Simulation summary

| compound | space group | case | experiment | theory | result |
|---|---|---|---|---|---|
| BeZnTe2 | I-42d | - | - | rev-vdW-DF2 | computed smallest direct gap 2.067 eV |
| silicon disulfide (SiS2) | P42/nmc | - | - | r2SCAN+D3(BJ) | highest zone-centre vibration of the computed cell 653.7 cm⁻¹ |
| K2BaCd2O4 | C2/m | - | - | DD-RSH-CAM | computed smallest direct gap 4.241 eV |
| NaLiSrSiO4 | I-4 | -1% biaxial strain in the (001) plane | - | CHGNet 0.3.0+D3(BJ) (machine-learned potential) | volume 11.8 Å³/atom |
| cubic Laves phase NbCr2 | - | - | volume = 14.13 Å³/atom (diffraction) | MS-B86bl | volume 13.6 Å³/atom |
| CaMnSi2O6 | R-3 | - | - | DFT-HSE06 | lowest optical phonon at the zone centre (negative if imaginary) 139.3 cm⁻¹ |
| V4ZnSnC2 | P-6m2 | - | - | DFT-r2SCAN | density 6.780 g/cm³; mean distance to the nearest neighbour 2.213 Å; lattice constant a 2.995 Å; lattice constant c 12.98 Å; mean distance from the Zn site to its 12 nearest neighbours 2.870 Å |
| Cu3InRh2O6 | C2/m | - | - | DFT-PBEsol | mean electron mass 0.67 m_e |